Computed values

| formula | symmetry | case | method | remark | result | measured |
|---|---|---|---|---|---|---|
| Cu2ZnSiS4 | #31 | Cd_Zn center, 1 in 4 | PET-OMat-S (machine-learned potential) | - | substitution energy 0.37 eV | - |
| Ta5Cr | #65 | (010) facet, 13.6 Å film | HISS+SOC | - | work function 5.01 eV | - |
| La4Co3PdGe4N4 | #121 | - | PBEsol+DMFT | - | largest lasting moment of a d shell in the paramagnet 0.170 μB; largest instantaneous moment of a d shell 1.416 μB; mass enhancement of the quasiparticles 1.228 | - |
| Cs2TlCl5 | #107 | (100) facet, 15.4 Å film | DFT-HSE06 | - | surface energy 0.08 J/m² | - |
| Rb2AgNbSe4 | Fddd | (100) surface, 6.0 Å film | SCAN+rVV10 | - | calculated smallest direct gap 0.604 eV | - |
| Sc2Au4ZnGa | #166 | (10-10) facet, 4.0 Å film | r²SCAN+SOC | - | work function 4.03 eV | - |
| wurtzite InP | #186 | - | PET-OMat-S+D3(BJ) (machine-learned potential) | - | bulk modulus 64 GPa | InP (cubic, F-43m): bulk modulus 71 GPa |
| GeSe | #166 | ultrathin sheet, 4 layers | WC | - | ionization potential 4.47 eV | GeSe (orthorhombic layered, Pnma): ionisation energy 5.48 eV (XPS) |
| NbCoGe | #62 | (001) facet, 3.5 Å film | DFT-r2SCAN | - | mean distance to the nearest neighbour 2.382 Å; distance between the film's outermost nuclei 2.333 Å; shortest distance between two atoms 2.268 Å | - |
| IrPt2S6 | C2/m | sheet, 1 layer | rev-vdW-DF2 | - | density of states within about 0.2 eV of the Fermi level 0.660 states/eV per atom | - |
| InGa4As2Sb3 | #8 | Ga_As[0] center, 30-atom cell, from the pure elements | DFT-HSE06 | doubtful: it includes the strain energy of another functional's geometry | defect formation energy 2.02 eV | - |
| Y3Ag2Si4 | #12 | V_Y[0] center (site 1 of 2), 27-atom cell | HISS | - | density of states within about 0.4 eV of the Fermi level 0.261 states/eV per atom | - |
| Ba3SiO5 | I4/mcm | Mo substituting for Si, 1 in 4 | DFT-r2SCAN | - | net spin moment of the cell 2 μB | - |
| SrCaSiO4 | #11 | - | vdW-DF2 | - | calculated widest gap near the Fermi level 4.622 eV; calculated gap between filled and empty levels 4.622 eV | - |
| WMo2Si6 | Fmmm | (010) surface, 7.8 Å film | DFT-r2SCAN | - | mean distance to the nearest neighbour 2.518 Å; distance between the film's outermost nuclei 6.260 Å; shortest distance between two atoms 2.504 Å | - |
| AuSn3Sb | #14 | (001) facet, 5.9 Å film | DFT-HSE06 | doubtful: it includes the strain energy of another functional's geometry | surface energy 0.34 J/m² | - |
| Sr4Cu2Al3 | #12 | (110) facet, 15.5 Å film | DFT-HSE06 | - | calculated band gap 0.00 eV | - |
| Ni2AgAl3 | #156 | V_Ni[0] center (6-fold site), 24-atom cell, from the pure elements | DFT-PBEsol | - | defect formation energy 1.62 eV | - |
| Ag2PO4 | #139 | V_Ag[0] center, 28-atom cell | DFT-r2SCAN | - | mean outward shift of the defect site's first shell of neighbours 0.135 Å; largest shift of a host atom 0.170 Å | - |
| wurtzite-stannite Cu2MnSiSe4 | - | - | DFT-PBEsol | - | largest spin moment on one atom 4.144 μB | - |
| TiGe | Cmcm | - | optB86b-vdW | - | density of states within about 0.2 eV of the Fermi level 0.518 states/eV per atom; mean Fermi velocity 2.656 10⁵ m/s | - |
| Ru2Co3 | #156 | Ni_Ru center (site 4 of 4), 25% Ni | DFT-r2SCAN | - | density of states within about 0.4 eV of the Fermi level 1.007 states/eV per atom; spin polarisation near the Fermi level -19.81 %; net spin moment of the cell 9.761 μB; largest spin moment on one atom 1.917 μB | - |
| Rh2Si | #62 | Sn_Si center, 1 in 8 | AM05 | - | density of states within about 0.4 eV of the Fermi level 0.689 states/eV per atom | - |
| CoAg | #164 | (10-10) facet, 7.0 Å film | r²SCAN+rVV10 | - | work function 4.65 eV | - |
| NpPd2Ge2 | #139 | (100) facet, 6.2 Å film | mBEEF | doubtful: it includes the strain energy of another functional's geometry | surface energy 1.26 J/m² | - |
| ZrTiTe3 | P-1 | Se substituting for Te (4-fold site), 1 in 18 | DFT-HSE06 | - | density of states within about 0.4 eV of the Fermi level 0.326 states/eV per atom | - |
| Cu2O3 | #65 | Cu_i[0] center, 30-atom cell, Cu-rich | DFT-PBEsol | doubtful | defect formation energy 0.15 eV | - |
| Au2Al | #62 | (001) facet, 17.7 Å film | DFT (LDA) | - | work function 5.21 eV | - |
| Cr4Ru8BeSn3 | #221 | - | MACE-MPA-0 (machine-learned potential) | not the ground state | bulk modulus 189 GPa | - |
| ScSbTe3 | #62 | - | DFT-PBEsol | - | volume 31.1 Å³ per atom | - |
| AgSbS2 | P2/c | (100) surface, 9.8 Å film | DFT-PBEsol | - | calculated band gap 0.83 eV | bulk AgSbS2 (phase not stated): band gap 1.72 eV |
| Ti4Nb3Pt2 | #164 | - | DFT-r2SCAN | - | lattice constant a 4.450 Å; lattice constant c 8.497 Å; density 9.804 g/cm³; mean distance to the nearest neighbour 2.718 Å; shortest distance between two atoms 2.716 Å | - |